DFT results

Q: What does DFT (r2SCAN) give for Y4Ge (P-3m1)?
A: The calculated energy gap is 0.00 eV.

Task: estimate the r²SCAN+rVV10 result for hexagonal ZrBaSe3.
Answer: V/N 28.3 Å^3/atom

Task: estimate the r²SCAN+U result for Cu4Lu4O9 (P21/m).
Answer: shear modulus 43 GPa and elastic modulus 117 GPa

Q: What does r²SCAN+rVV10 give for InLaSe3 (Pnma)?
A: The E_f is -1.50 eV/atom.

Q: What does DFT (r2SCAN) give for CaSiAs2 (I-42d)?
A: The volumetric mass density is 3.75 g/cm³, the signed distance to the hull of all other phases (positive above) is 73 meV/atom and the cohesive energy is 3.82 eV/atom.

Q: What does the RPA on two polymorphs give for GeS2 (I-42d)?
A: The random phase approximation correction to the energy above the starting structure is 0.0 meV/atom and the ΔE_RPA relative to the initial structure is 0.0 meV/atom.

Task: estimate the r²SCANh result for NiLi2O2 (Immm).
Answer: V/N 9.1 Å^3/atom
Experimentally, it has a volume of 9.39 Å³/atom (diffraction).

Task: estimate the r²SCAN+U result for NiGeWO6 (Pbcn).
Answer: V/N 10.2 Å^3/atom

Task: estimate the DFT (r2SCAN) result for Ga3CuO5 (P21/m).
Answer: volumetric mass density 6.06 g/cm³, signed distance to the hull of all other phases (positive above) 11 meV/atom and cohesive energy 4.78 eV/atom

Q: What does DFT (r2SCAN) give for SnAl2Si2 (Amm2)?
A: The E_f is 0.07 eV/atom.

Q: What does hybrid DFT (HSE06) give for LiInSe2 (R-3m)?
A: The calculated energy gap is 1.63 eV.
As measured, LiInSe2 (Pna21) has a band gap of 2.83 eV (300 K, UV-vis-NIR transmission).

Task: estimate the r²SCAN+rVV10 result for BiMg3O5 (P1).
Answer: E_f -2.31 eV/atom

Task: estimate the DFT (r2SCAN) result for Zn4NiY (Cmmm).
Answer: B_0 103 GPa

Q: What does r²SCAN+U+rVV10 give for PdCu3O4 (Cmmm)?
A: The shear modulus is 27 GPa and the elastic modulus is 78 GPa.

Q: What does hybrid DFT (HSE06) give for calcium ferrite-type Al2MgO4?
A: The calculated energy gap is 7.14 eV.

Q: What does DFT (r2SCAN) give for a (010) slab of Al2BeSiN4 (Pc)?
A: The γ_surf is 1.87 J m⁻².

Task: estimate the r²SCAN+U result for CoBiBa2O5 (P21/c).
Answer: volumetric mass density 6.91 g/cm³

Q: What does DFT (r2SCAN) give for GaCuBaP2 (Pmc21)?
A: The E_f is -0.73 eV/atom.

Task: estimate the DFT (r2SCAN) result for LaOsO4 (P21/c).
Answer: magnetic moment 0.00 Bohr magnetons per atom

Q: What does hybrid DFT (HSE06) give for Zn2SiO4-III (Pnma)?
A: The magnetic moment is 0.00 Bohr magnetons per atom.

Task: estimate the DFT (r2SCAN) result for Be2CdO3 (P-421m).
Answer: volumetric mass density 5.39 g/cm³, signed distance to the hull of all other phases (positive above) 51 meV/atom and cohesive energy 5.22 eV/atom

Q: What does hybrid DFT (HSE06) give for CoK2O3 (P21/m)?
A: The calculated minimum direct band gap is 3.14 eV.

Q: What does DFT (r2SCAN) give for V2O5 (Imm2) (element: Li)?
A: The calculated energy gap E_g of the lithium-filled host is 0.90 eV.

Q: What does DFT (r2SCAN) give for Cd3AsI3 (R3m)?
A: The shear modulus is 9 GPa and the elastic modulus is 22 GPa.